Simulation summary

At the DFT (PBEsol) level, the (010) face of FeB-type TiSi (d$_{slab}$ = 3.6 Å) shows an E$_{vac}$ − E$_F$ of 4.33 eV.
According to DFT-LDA, the (001) face of MnP-type NiSi [No. 62] (d$_{slab}$ = 5.6 Å) has an E$_{vac}$ − E$_F$ of 4.40 eV. In the lab, NiSi (Pnma) shows a work function of 4.82 eV.
At the DFT (PBEsol) level, the (010) face of Zr$_6$CN$_5$ [No. 65] (d$_{slab}$ = 6.9 Å) shows an E$_{vac}$ − E$_F$ of 2.47 eV.
At the DFT (PBEsol) level, the (10$\bar{1}$0) face of Al$_2$Ru$_4$NbTi [No. 166] (d$_{slab}$ = 5.0 Å) shows an E$_{vac}$ − E$_F$ of 4.27 eV.
At the DFT (PBE) level, the (10$\bar{1}$0) face of NiPd [No. 166] (d$_{slab}$ = 5.4 Å) shows an E$_{vac}$ − E$_F$ of 4.78 eV.
At the DFT (PBEsol) level, the (100) face of AgAu$_2$Zr$_5$Hf [No. 42] (d$_{slab}$ = 4.6 Å) shows an E$_{vac}$ − E$_F$ of 3.88 eV.
According to DFT (PBE), the (111) face of alpha-Sn [No. 227] (H-terminated 11.3 Å slab) has an E$_{vac}$ − E$_F$ of 4.64 eV.
At the rVV10 level, an atomically thin sheet of 1T-CrTe$_2$ (thickness of 4 layers) shows an E$_{vac}$ − E$_F$ of 5.31 eV.
At the WC level, an atomically thin sheet of NbSe$_2$ shows an E$_{vac}$ − E$_F$ of 5.57 eV.
At the DFT (PBE) level, the (10$\bar{1}$0) face of W$_2$TaN$_3$ [No. 189] (d$_{slab}$ = 4.3 Å) shows an E$_{vac}$ − E$_F$ of 4.36 eV.
According to DFT (PBEsol), the (111) surface of CuAl3 [Pm-3m] (4.5 Å film) has an E$_{vac}$ − E$_F$ of 4.33 eV.
At the DFT (PBEsol) level, a film, in (110) orientation, of V$_2$CB (approx. thickness: 8 Å, orientation: {100} (parent cubic basis), substitution: Ti for outermost V) shows an E$_{vac}$ − E$_F$ of 4.60 eV.
According to TPSS, the (100) face of ordered Mg$_{0.6}$Zn$_{0.4}$O [No. 12] (d$_{slab}$ = 17.3 Å) has an E$_{vac}$ − E$_F$ of 4.96 eV.
At the rev-vdW-DF2 level, an atomically thin sheet of graphite (C) [No. 194] (thickness of 2 layers) shows an E$_{vac}$ − E$_F$ of 4.46 eV. When C (graphene, P63/mmc) is measured, the work function is 4.5 eV (monolayer, UPS).
At the r2SCAN meta-GGA level, the (100) face of Ga$_2$In$_2$K [No. 139] (d$_{slab}$ = 11.5 Å) shows an E$_{vac}$ − E$_F$ of 3.61 eV.
According to DFT (PBEsol), the (110) surface of CsCl-type SiCo [Pm-3m] (13.8 Å film) has an E$_{vac}$ − E$_F$ of 4.90 eV. In experiments on SiCo (P213), the work function is 4.87 eV (polycrystal).
According to DFT (PBEsol), the (111) surface of Mo [Im-3m] (5.4 Å film) has an E$_{vac}$ − E$_F$ of 4.10 eV. Measurements on the (111) surface of Mo (Im-3m) find a work function of 4.55 eV (bcc, single crystal, (111) face).
At the revPBE+D3(BJ) level, a film, in (010) orientation, of SnGa$_3$ (~8 Å thick, indexed on the ordered crystal's axes) shows an E$_{vac}$ − E$_F$ of 4.14 eV.
According to r2SCAN meta-GGA, the (110) face of CrSi$_2$ [No. 139] (d$_{slab}$ = 4.3 Å) (remark: doubtful) has an E$_{vac}$ − E$_F$ of 4.35 eV. Experimentally, CrSi2 (P6222) has a work function of 3.7 eV.
At the rSCAN level, a sheet of NbWSe4 shows an E$_{vac}$ − E$_F$ of 5.55 eV.
According to DFT (PBE), the (110) surface of RuPtAuCu [Pmm2] (6.7 Å film) has an E$_{vac}$ − E$_F$ of 5.20 eV.
According to optB88-vdW, the (001) face of RhRu$_2$ [No. 63] (d$_{slab}$ = 10.7 Å) has an E$_{vac}$ − E$_F$ of 5.36 eV.
According to DFT (PBE), the (11-20) surface of CoAg [P-6m2] (8.1 Å film) has an E$_{vac}$ − E$_F$ of 4.18 eV.
According to DFT (PBEsol), the (111) face of L12 FeNi$_3$ [No. 221] (d$_{slab}$ = 4.1 Å) has an E$_{vac}$ − E$_F$ of 4.96 eV.
At the DFT-LDA level, the (0001) face of Na3As-type Rb$_3$As (d$_{slab}$ = 21.8 Å) shows an E$_{vac}$ − E$_F$ of 2.19 eV.
At the DFT-LDA level, the (100) surface of GaAl2 [C2/m] (21.0 Å film) shows an E$_{vac}$ − E$_F$ of 4.11 eV.
According to DFT (PBE), P incorporated on the Se sublattice (P$_{\mathrm{Se}}$) in a sheet of BiSbSeTe$_2$ (substitution level 1/4) has an E$_{vac}$ − E$_F$ of 5.11 eV.
At the r2SCAN meta-GGA level, the (11$\bar{2}$0) face of Al$_3$CuNi [No. 164] (d$_{slab}$ = 4.1 Å) shows an E$_{vac}$ − E$_F$ of 4.66 eV.
At the RPBE level, the (110) face of InMnNi$_2$ [No. 225] (d$_{slab}$ = 4.2 Å) shows an E$_{vac}$ − E$_F$ of 4.07 eV.
According to DFT (PBEsol), a film, in (111) orientation, of Rh (thickness ≈ 11 Å, Pd substituted for the outermost Rh) has an E$_{vac}$ − E$_F$ of 5.15 eV.
According to DFT (PBE), the (001) face of rock salt ZrC (d$_{slab}$ = 11.7 Å) has an E$_{vac}$ − E$_F$ of 4.09 eV. Measurements on ZrC (Fm-3m) find a work function of 3.8 eV.
According to rev-vdW-DF2, an atomically thin sheet of TiWZr$_2$Se$_8$ [No. 10] (number of layers: 1) has an E$_{vac}$ − E$_F$ of 5.27 eV.